RbScO2 in I-42d, (110) surface, 8.4 Å film by r2SCAN => IP 4.42 eV
α-ThCl4(100) slab, 6.4 Å thick layer by r2SCAN (remark: doubtful: the cells may differ in a second way, such as a distortion that only some of them made, so their differences needn't come from the stated change) => IP 8.56 eV
ordered HgS0.4Te0.6(100) slab in I-4m2, 4.4 Å thick layer by HSE06 (remark: doubtful: the cells may differ in a second way, such as a distortion that only some of them made, so their differences needn't come from the stated change) => IP 5.48 eV
SnGe4Se2Te3(11-20) slab in R3m, 8.3 Å thick layer by PBEsol => IP 4.58 eV
CdIn4As4Se(11-20) slab in R3m, 8.6 Å thick layer by r2SCAN => IP 5.26 eV
MoTe2 in P-6m2, nanosheet, 3-layer by r2SCAN+rVV10 (remark: doubtful) => IP 5.05 eV; vs experiment: MoTe2 (P63/mmc): ionisation energy = 4.9 eV ((0001) face, photoemission)
AlP3, (10-11)-oriented film, ~10 Å thick, outermost Al replaced by Ga by BEEF-vdW => IP 4.88 eV
GaSBr in Pmn2_1, nanosheet, 2-layer by PBEsol+D3(BJ) => IP 6.56 eV
In2MnNiO6(010) slab in P2_1/c, 8.0 Å thick layer by PBEsol => IP 5.51 eV
Rb3NiO2, (100)-oriented film, ~9 Å thick, outermost Rb replaced by Cs by MS-B86bl => IP 1.14 eV
RaI4 in P-1, (100) surface, 5.8 Å film by r2SCAN => IP 6.49 eV
ordered Cs0.8K0.2H(11-20) slab in R-3m, 4.3 Å thick layer by r2SCAN => IP 3.32 eV
Mo3S5Te, neutral S vacancy (site 4 of 5) in a sheet, 27-atom cell by r2SCAN (remark: doubtful) => IP 5.40 eV
CuSnBiSe3(010) slab in P2_1/m, 8.1 Å thick layer by PBEsol => IP 4.97 eV
NaTlO2(101) slab in I4_1/amd, 8.5 Å thick layer by WC => IP 4.60 eV
BaV2O6(010) slab in C2/m, 3.7 Å thick layer by PBEsol => IP 6.92 eV
Ac2S2Te in P-3m1, (11-20) surface, 9.7 Å film by HISS => IP 5.10 eV
SbSeCl in P2_1/m, nanosheet, 1 ML by HSE06+D3(BJ) => IP 6.56 eV
orthorhombic SrSnO3(001) slab in Pnma, 8.6 Å thick layer by r2SCAN => IP 6.18 eV; vs experiment: SrSnO3 (Pnma): ionisation energy = 7.923 eV (film, 11 nm, in situ UPS)
CsRbCd2P2(11-20) slab in P-3m1, 6.6 Å thick layer by HSE06 => IP 3.98 eV
InGeGaTe3(11-20) slab in P3m1, 6.3 Å thick layer by r2SCAN => IP 4.49 eV
Sn3ZnO4 in Amm2, nanosheet, 3-layer by HISS (remark: doubtful) => IP 4.24 eV
Pb2O3 in Pnma, (001) surface, 5.9 Å film by r2SCAN => IP 5.57 eV
CaLa2ZrO6(11-20) slab in R-3, 11.9 Å thick layer by HISS+SOC => IP 6.71 eV